Computed values

Se2S in C2 | AMSET without the carriers' screening of phonons (r2SCAN's bands fitted to HSE06's, with spin-orbit coupling) | ratio of POP to total scattering rate for electrons in the pristine crystal at T = 900 K 25 % | best-to-worst-axis S²σ ratio at 900 K from AMSET, at the electron concentration that maximizes the best-axis S²σ 1.5 | peak n-type thermoelectric power factor S²σ at 900 K along the most favorable axis, from AMSET 7.2 μW/(cm K²) | electrical conductivity at an electron concentration of 10¹⁹ cm⁻³ and 900 K (AMSET) 6 S/cm | AMSET-calculated mobility at 900 K for an electron concentration of 10¹⁹ cm⁻³ 4 cm²/Vs
Ir2Ba3O9 in P6_3/mmc | r2SCAN meta-GGA | E_hull (compound itself excluded from the hull) -28 meV per atom
MgCN2 in R-3m | r2SCAN with the gap of HSE06, with independent particles | maximum principal long-wavelength index of refraction 2.29 | effective single-oscillator energy 8.4 eV
Pt4Zr3Sb4 in I-42m | r2SCAN meta-GGA | magnetic moment per atom 0.00 Bohr magnetons per atom
Sn2LaBaO6 in R32, (0001) facet | r2SCAN+rVV10 | γ_surf 0.27 J/m²
ZnMgGe3Te5 in R3m | r2SCAN with independent particles and HSE06's gap, at long wavelengths | long-wavelength birefringence in the independent-particle approximation 0.496 | long-wavelength refractive index (IPA) 4.16
HfSiTe in P4/nmm, spin-orbit: if heavy | the bands' velocities (r2SCAN, with PBEsol's spin-orbit correction) | Drude plasma energy at the r2SCAN level, with any correction for the spin-orbit interaction 3.47 eV
ZnCd2HgSb4 in Pc | HSE06 hybrid DFT | theoretical band-gap energy 0.39 eV
V2TlNa2Cs3O8 in Pm | r2SCAN meta-GGA | magnetic moment per atom 0.00 Bohr magnetons per atom
OsB4 in P4_2/nmc | HSE06 hybrid DFT | theoretical minimum direct band gap 3.08 eV | bandgap calculated with spin–orbit coupling (SOC) 2.75 eV | density 9.90 g/cm^3 | E_hull (compound itself excluded from the hull) 49 meV per atom
DyHS in P63/mmc | r2SCAN+rVV10 with independent particles and HSE06's gap, at 589 nm (remark: 4f levels left out) | optical birefringence at λ = 589 nm (provided ħω is below the direct bandgap) 0.126 | n at 589 nm (for ħω < direct Eg) 2.76
MgBeS2 in I-42d, temperature: 300 | Boltzmann equation in r2SCAN+rVV10 | isotropic average of the lattice thermal conductivity tensor at room temperature (Boltzmann transport, r2SCAN meta-GGA) 24.09 W/(m K) | lowest directional κL at room temperature (r2SCAN+vdW) 21.3 W/(m K) | max/min LTC anisotropy at room temperature (DFT-r2SCAN + BTE) 1.20 | mean phonon Γ/ω at room temperature (r2SCAN BTE) 0.58 % | relative coherence contribution to the lattice thermal conductivity at room temperature (BTE, r2SCAN) 1.02 %
AlBeF5 in C2/c, temperature: 300 | r2SCAN meta-GGA | max. principal κL (300 K, BTE, r2SCAN) 11.51 W/(m K) | isotopically pure average lattice thermal conductivity at room temperature (r2SCAN, BTE) 8.31 W/(m K) | τ_4ph⁻¹/τ_tot⁻¹ for heat-carrying modes (r2SCAN-BTE, T = 300 K) 11.6 % | phonon MFP at 50% of cumulative κL at room temperature from the Boltzmann transport equation with r2SCAN 10.3 nm | lattice thermal conductivity along the a axis at room temperature from the Boltzmann transport equation with r2SCAN 11.04 W/(m K) | lattice contribution to the thermal conductivity along b at room temperature (Boltzmann transport, r2SCAN meta-GGA) 4.60 W/(m K)
Ga2BP3N8 in R3 | r2SCAN meta-GGA | elastic shear modulus 126 GPa | elastic modulus 322 GPa
Li2HfMoO6 in R3, gap: HSE06, wavelength: 248, period: 100, width: 30, height: 150 | an index that was given by hand (remark: with an index that was given by hand) | wire-grid PER at 248 nm 61.0 dB | wire grid polarizer transmission (248 nm) 41 % | real part of the film's complex refractive index at 248 nm 2.77 | k_film(248 nm) 1.57
Au3GdO6 in R-3, (21-31) facet | r2SCAN meta-GGA (remark: may be polar) | γ_surf 1.20 J/m²
WNb3 in Immm, (110) facet | r2SCAN meta-GGA | γ_surf 2.82 J/m²
c-BN | r2SCAN meta-GGA | hydrostatic piezoelectric coefficient dh 0.0 pC/N | largest shear component of the piezoelectric tensor dij 2.1 pC/N | max. thickness-shear k² 3.1 % | clamped-film sensing figure of merit 15.7 GV/m
FeF4 in Fdd2 | r2SCAN+U | E_form -2.07 eV per atom
Au2S in Pn-3m | HSE06 hybrid DFT | theoretical band-gap energy 2.89 eV
PdLi2 in P6/mmm | r2SCAN meta-GGA | mean atomic volume 13.8 Å3/atom [experimental value: volume 14.02 Å³/atom (diffraction)]
NaLi2Y2Zr4N8 in P3m1 | DFT (PBEsol) | mean atomic volume 12.2 Å3/atom
Ga2HgSiP4 in I-42m | HSE06 hybrid DFT | mean atomic volume 20.7 Å3/atom
In2ZnS4 in P2/m | HSE06 hybrid DFT | theoretical minimum direct band gap 2.77 eV | density 4.15 g/cm^3 | E_hull (compound itself excluded from the hull) -6 meV per atom [experimental value: In2ZnS4 (P63mc): band gap 2.46 eV (powder, diffuse reflectance); In2ZnS4 (layered hexagonal): density 4.38 g/cm³]
Ta3C2N in R-3m | r2SCAN meta-GGA | E_form -0.87 eV per atom
Fe3Ni6S8 in R3m | r2SCAN meta-GGA | E_form -0.47 eV per atom
Ti2Cu2B3 in Cmcm | r2SCAN meta-GGA | magnetic moment per atom 0.00 Bohr magnetons per atom
MgSi8C8 in R-3m | HSE06 with spin-orbit coupling where it matters, averaged at 300 K, over all directions | ⟨mh*⟩ (HSE06) 0.94 mₑ
HgPd2 in P-3m1, (01-11) facet | r2SCAN+rVV10 | work function φ 4.87 eV
Al3InZnAs4Se in R3m | r2SCAN, from the elastic constants | vL (polycrystal) 5.18 km/s | transverse elastic wave velocity vt of the polycrystalline material 2.91 km/s | Debye temperature θD calculated from elastic constants 332 K
K2TeS2 in Cmc2_1 | r2SCAN, static, by perturbation theory | powder average of the second-order non-linear coefficient d at zero frequency 190.03 pm/V | max. static d_eff (all polarizations parallel) 314.15 pm/V
SnSi in P6_3mc | HSE06 with spin-orbit coupling | theoretical band-gap energy 0.63 eV